{"formula": "CaPd5 intermetallic", "sg": "P6/mmm, no. 191", "case": "+1.6% (0001) biaxial strain", "xc": "PBE", "electronic density of states near the Fermi level (within about 0.2 eV) [states/eV per atom]": 0.951, "strain energy per atom [meV atom⁻¹]": 5.337, "mean in-plane stress (negative in compression) [GPa]": 2.784}
{"formula": "barium titanium tin oxide Ba2TiSnO6", "sg": "P4/mmm, no. 123", "case": "uniaxially strained by +2.4% along [001], zero transverse strain", "xc": "r2SCAN", "average nearest-neighbor distance [Å]": 2.190, "d_min(Ti–first shell) [Å]": 1.979, "longest Ti–neighbour distance in the first coordination sphere [Å]": 2.088}
{"formula": "lanthanum scandium aluminum oxide La2ScAlO6", "sg": "I4/m, no. 87", "xc": "rSCAN", "calculated band gap [eV]": 3.92}
{"formula": "bismuth(III) bromide", "case": "freestanding sheet", "xc": "PBEsol", "VBM depth below vacuum [eV]": 7.18}
{"formula": "iridium tungsten oxide IrWO5", "sg": "Amm2, no. 38", "xc": "PBEsol", "electronic density of states near the Fermi level (within about 0.2 eV) [states/eV per atom]": 0.247}
{"formula": "Zn8S3Se3Te2", "sg": "P3m1, no. 156", "xc": "LDA", "remark": "without LO-TO splitting", "highest phonon wavenumber at q = 0 (without LO–TO splitting) [cm⁻¹]": 337}
{"formula": "ordered Ta0.75Nb0.25C", "sg": "Cmmm, no. 65", "case": "+3% biaxial strain parallel to (001), zero out-of-plane strain", "xc": "MACE-MPA-0 (machine-learned potential)", "strain energy per atom [meV atom⁻¹]": 49.93, "mean in-plane stress (negative in compression) [GPa]": 21.87}
{"formula": "SnGe", "sg": "Cm", "case": "-1% biaxial strain in the (001) plane", "xc": "PET-OMat-S (machine-learned potential)", "strain energy per atom [meV atom⁻¹]": 1.039, "mean in-plane stress (negative in compression) [GPa]": -0.687}
{"formula": "rock-salt zirconium(III) nitride", "sg": "Fm-3m, no. 225", "case": "+2.4% biaxial strain parallel to (001), zero out-of-plane strain", "xc": "PBEsol", "minimum optical phonon frequency ω_min at the Γ point (imaginary modes negative) [cm⁻¹]": 434.3}
{"formula": "GdPd3 intermetallic", "sg": "Pm-3m, no. 221", "case": "+1.6% (110) biaxial strain", "xc": "PBE", "magnetic moment [Bohr magnetons per atom]": 1.82, "measured": "unstrained GdPd3 (cubic AuCu3 type, Pm-3m): saturation moment per atom 1.75 μB (1.8 K, isothermal magnetisation)"}
{"formula": "GeSi2N4", "sg": "Pm, no. 6", "case": "+2% (001) biaxial strain", "xc": "vdW-DF-cx", "electron effective mass [mₑ]": 0.42}
{"formula": "moschelite (dimercury diiodide)", "xc": "r²SCAN+D3(BJ)", "hole conductivity effective mass (directional harmonic mean) [mₑ]": 0.587}